Simulation summary

Crystal  Symmetry  System  Method  Volume per atom [A^3/atom]  measured
wurtzite ZnS  P63mc  -2% biaxial strain in the (11-20) plane  PBEsol  19  unstrained ZnS (P63mc): volume 19.81 Å³/atom (diffraction)
Ni<sub>3</sub>LiH<sub>4</sub>  Pm-3m, No. 221  -  PBEsol  6  -